## Mn3Ir13 (space group Amm2, orthorhombic)
r2SCAN+rVV10 results
remark: not the ground state
magnetization M: 0.55 μB/atom

## ordered CsRu2As1.5P0.5 (space group Amm2, orthorhombic)
N12 results
average volume per atom: 23.5 Å3/atom

## CdTeO4 (space group Pmn21)
DFT (PBEsol) results
θD from elastic constants: 246.4 K

## MnNi2In3 (space group P4/mmm)
r2SCAN meta-GGA results
mean density of states in a window of roughly ±0.4 eV centred on EF: 0.479 states/eV per atom
modulus of rigidity (Hill average): 41.10 GPa
VRH Young's modulus: 109.0 GPa
c11: 141.2 GPa
c12: 89.69 GPa
c13: 89.73 GPa

## Pt4Ni (space group I4/mmm, tetragonal)
HISS results
computed band gap: 0.00 eV

## CsAuTe (space group Cmcm, orthorhombic)
DFT (PBEsol) results
formation energy per atom: -0.62 eV atom⁻¹

## SnPTe3 (space group P2_1/m, monoclinic)
DFT (PBEsol) results
mean density of states in a window of roughly ±0.2 eV centred on EF: 0.380 states/eV per atom

## LuCr2AlO6 (space group R3, rhombohedral)
r2SCAN meta-GGA results
modulus of rigidity (Hill average): 105.2 GPa
VRH Young's modulus: 271.5 GPa
c11: 368.1 GPa
c12: 172.2 GPa
c13: 141.6 GPa
c33: 306.6 GPa

## Ni4Sn (space group R-3m, rhombohedral), cell parameters taken from Cu4Sn
HSE06 hybrid DFT results
remark: doubtful: the cell isn't fully relaxed
magnetization M: 0.74 μB/atom

## ordered Zr0.5Ti0.5PdSi (space group R3m, rhombohedral)
r2SCAN-L results
me*: 1.00 m_e

## LiMgPdSn (space group P4/nmm, tetragonal)
PET-OMat-S (machine-learned potential) results
average volume per atom: 17.7 Å3/atom
observed: LiMgPdSn (F-43m): volume = 16.54 Å³/atom (diffraction)

## Nb8Ru (space group I4/mmm, tetragonal), uniaxial strain ε = -0.5% along [100]
DFT (PBEsol) results
mean density of states in a window of roughly ±0.2 eV centred on EF: 0.921 states/eV per atom
energy relative to the unstrained structure: 0.277 meV/atom
uniaxial stress σ (positive in tension): -1.083 GPa

## Fe13Ge3 (space group Pm-3m, cubic), uniaxial strain ε = -0.75% along [110]
DFT (PBEsol) results
mean density of states in a window of roughly ±0.4 eV centred on EF: 0.977 states/eV per atom
spin polarization P close to the Fermi level: -0.39 %
largest local spin magnetic moment μ_spin: 2.480 μB
energy relative to the unstrained structure: 0.398 meV/atom
uniaxial stress σ (positive in tension): -1.543 GPa

## CeAu2Ga2 (space group I4/mmm, tetragonal)
r2SCAN+SOC results
largest magnitude of the atomic orbital moment μL: 0.336 μB

## CuCoSnS4 (space group Imma)
HSE12s results
computed band gap: 1.42 eV

## Sc3Y2Ga2N7 (space group R3m, rhombohedral)
WC results
remark: doubtful: it includes the strain energy of another functional's geometry
formation energy per atom: -1.63 eV atom⁻¹

## TiVN2 (space group R-3m, rhombohedral), uniaxial strain ε = -2.4% along [11-20]
MS-PBEl results
mean density of states in a window of roughly ±0.2 eV centred on EF: 0.512 states/eV per atom
mean Fermi velocity ⟨vF⟩: 4.955 10⁵ m/s

## Ca2HfNb3Ir4 (space group C222, orthorhombic)
HSE06 hybrid DFT results
remark: doubtful: it includes the strain energy of another functional's geometry
formation energy per atom: -0.65 eV atom⁻¹

## La2IrRu2Ni (space group C2/m, monoclinic)
DFT (PBEsol) results
formation energy per atom: -0.34 eV atom⁻¹

## WPt5 (space group P4/mmm), on the lattice of CrPt5
DFT (PBEsol) results
modulus of rigidity (Hill average): 121.0 GPa
VRH Young's modulus: 327.8 GPa
c11: 602.8 GPa
c12: 204.7 GPa
c13: 312.5 GPa
c33: 511.9 GPa

## MgZrSe2 (space group P6_3/mmc, hexagonal)
r2SCAN meta-GGA results
formation energy per atom: -1.44 eV atom⁻¹

## Cr (space group Im-3m), +2.25% shear strain between [001] and [110]
MS2 results
mean density of states in a window of roughly ±0.2 eV centred on EF: 0.601 states/eV per atom
mean Fermi velocity ⟨vF⟩: 5.810 10⁵ m/s
energy relative to the unstrained structure: 1.702 meV/atom
shearing stress (τ): 2.384 GPa

## Cd2Zn4S2TeSe3 (space group Cm), +2% uniaxial strain along [001], other dimensions held
r2SCAN meta-GGA results
me*: 0.13 m_e

## orpiment (arsenious sulfide), under biaxial strain of -1% in the (010) plane
LMBJ results
computed band gap: 2.45 eV
observed: unstrained As2S3 (monoclinic alpha (orpiment), P21/c): band gap = 2.7 eV (optical absorption)

## AgCu5P (space group P4/mmm, tetragonal), under biaxial strain of +2.4% in the (100) plane
DFT-LDA results
mean density of states in a window of roughly ±0.2 eV centred on EF: 0.345 states/eV per atom

## TiSn2S2Te2Se2 (space group C2/m, monoclinic), under biaxial strain of -2% in the (100) plane
HSE06+D3(BJ) results
computed band gap: 0.00 eV

## Co2AgPd (space group P2_1/m, monoclinic)
PET-OMat-S (machine-learned potential) results
remark: without LO-TO splitting
highest-frequency Γ mode without LO–TO splitting: 267 cm-1

## caesium manganese bromide (space group P6_3/mmc, hexagonal), under biaxial strain of -2% in the (0001) plane
r2SCAN meta-GGA results
remark: not the ground state
magnetization M: 1.00 μB/atom

## BaBiSe2F (space group P4/nmm)
HSE06 hybrid DFT results
average volume per atom: 27.2 Å3/atom

## Co5In2Ni (space group R3m), +1% biaxial strain in the (10-10) plane
PET-OMat-S (machine-learned potential) results
average volume per atom: 13.9 Å3/atom

## ordered W1.5Mo0.5TaAl (space group Pm, monoclinic)
r2SCAN meta-GGA results
mean density of states in a window of roughly ±0.2 eV centred on EF: 0.493 states/eV per atom

## V2GaC MAX phase, under biaxial strain of +1% in the (0001) plane
HSE12 results
average volume per atom: 11.6 Å3/atom